Calculated properties

Ga4Al2PSb5 (R3); HSE06; computed energy band gap 0.64 eV
NaScAsPO7 (P1); BEEF-vdW; computed energy band gap 4.43 eV
Zr4Pd2Bi3Sb3 (Fmm2); HSE06; computed energy band gap 0.00 eV
Mg2Zn3S5 (100) surface (Imm2), 5.8 Å thick film; HISS; computed energy band gap 4.34 eV
Ba6Pt2Au (10-10) surface (P-31m), 20.5 Å thick film; HSE06; computed energy band gap 0.00 eV
Ta4Ga2N (010) surface (Pbam), 14.7 Å thick film; HSE06; computed energy band gap 0.00 eV
Au4Ag4GaSn (C2); HSEsol; computed energy band gap 0.00 eV
MgTe (010) surface (Pmmn), 14.0 Å thick film; BLYP; computed energy band gap 2.31 eV; vs observed: bulk MgTe (F-43m): band gap 3.5 eV (quoted in the Experimental column of Table 1)
LaAg3In2 (10-10) surface (P63/mmc), 4.1 Å thick film; PBEsol; computed energy band gap 0.00 eV
TaPd2 (001) surface (I4/mmm), 8.4 Å thick film; r2SCAN; computed energy band gap 0.00 eV
LaIrAuGa2 (P4/nmm), (100) surface, 8.6 Å film; HSE06; computed energy band gap 0.00 eV
Al4TeSeS2 (Cm); PBE0; computed energy band gap 2.53 eV